Simulation summary

formula, space group, case, theory, calculated smallest direct gap [eV], observed
tetragonal Ga2Te5 (digallium pentatelluride), I4/m, +1.2% biaxial strain parallel to (001), WC, 0.800, "Ga2Te5 (I4/m): smallest direct gap = 1.36 eV (film, optical absorption corrected for scattering)"
BeZnTe2, Pmn21, -, r2SCAN, 2.285, -